Calculated properties

Compound; Symmetry; Case; Method; Remark; Result; expt.
Al3PAs2; I-4m2; same cell size and shape as Ga3PAs2; DFT (LDA); -; bulk modulus 82 GPa; -
Mg2AlTaO6; Fm-3m; -; r2SCAN+rVV10; -; mean electron mass 0.34 m_e; -
Pd8GeSi3; Pm; -; PET-OMat-S (machine-learned potential); -; lowest optical phonon at the zone centre (negative if imaginary) 59.50 cm⁻¹; -
CdInAlO4; Imma; -; SevenNet-l3i5 (machine-learned potential); without LO-TO splitting; top optical phonon 635 cm-1; -
CuCl2; -; isolated sheet, in-plane εxx = εyy = +0.5%; DFT (r2SCAN); -; net moment 0.0 μB/atom; -
ordered In0.25Al0.75As; Pm; under an applied pressure of 0.5 GPa; PET-MAD-S 1.6 (machine-learned potential); -; volume 24 Å³/atom; -
Li4VH4; I4/m; -; PET-OMat-S (machine-learned potential); "not the ground state; doubtful: it relaxed to a cell whose proportions differ from the given one's by over 8%"; energy of formation -0.2 eV/atom; -
WSSe; P-3m1; uniaxial strain ε = +1.5% along [11-20]; RPBE; -; calculated smallest direct gap 1.633 eV; WSSe (alloy, P63/mmc): optical gap 1.77 eV (1 layer, micro-photoluminescence peak)